Simulation summary

## 6H-ZnBa3Sb2O9
B3LYP results
unit-cell parameter a: 5.933 Å
lattice parameter c: 14.670 Å
measured: a = 5.857 Å (6-layer polytype, 295 K, powder X-ray diffraction)

## tetragonal scheelite bismuth orthovanadate, on the r2SCAN structure
DD-r2SCANH with spin-orbit coupling results
computed band gap E_g: 3.34 eV

## thiospinel V2CuS4
r2SCANh results
Cu spin moment: 0.13 μB
V spin moment: 1.64 μB

## YCd4O10B3 in No. 8
MS2 results
ΔH_f: -2.06 eV atom⁻¹

## Na7Co2O6 in C2/c
revPBE+D3 results
remark: in its own antiferromagnetic order
total magnetic moment per atom: 0.00 μ_B/atom

## diamond (carbon)
rev-vdW-DF2 results
unit-cell parameter a: 3.566 Å
measured: a = 3.56 Å (diamond, 298 K)

## rutile-type ruthenium oxide
optB86b-vdW results
remark: without LO-TO splitting
ω_max(Γ): 704 cm^-1
measured: highest zone-centre phonon = 716 cm⁻¹ (rutile, single crystal, B2g, highest of Raman-active modes only, Raman scattering)

## ScGdS3 in No. 62
optB88-vdW results
mean atomic volume: 21.5 A^3/atom
measured: volume = 21.24 Å³/atom (diffraction)